pyrochlore Lu<sub>2</sub>Hf<sub>2</sub>O<sub>7</sub> by DFT (r2SCAN) → low-frequency dielectric constant 58.0
cubic YOH (F-43m) by DFT (LDA) → low-frequency dielectric constant 14.9
CdSnGeZnO<sub>4</sub> (Pm, No. 6), sheared by +4.5% between the [010] and [001] axes by DFT-PBEsol (remark: doubtful) → low-frequency dielectric constant 22.6
ordered Rb<sub>0.5</sub>Li<sub>0.5</sub>Br (R-3m, No. 166) by DFT (r2SCAN) → low-frequency dielectric constant 17.6
rock-salt CaO (Fm-3m), -1.6% biaxial strain in the (111) plane by N12 → low-frequency dielectric constant 15.2 [lab value: unstrained CaO (Fm-3m): static permittivity 11.8 (283 K, dielectric measurement at 2 MHz)]
zinc-blende CdTe by DFT (r2SCAN) (remark: doubtful) → low-frequency dielectric constant 10.7 [lab value: static permittivity 10.5 (single crystal, 293 K, chemically polished, infrared reflectivity)]
CuPS<sub>3</sub> (P4<sub>2</sub>/mnm, No. 136) by DFT (r2SCAN) → low-frequency dielectric constant 8.4
PbBiO<sub>2</sub>F (P2<sub>1</sub>/m, No. 11), uniaxially strained by +1.5% along [001] by DFT (r2SCAN) → low-frequency dielectric constant 27.3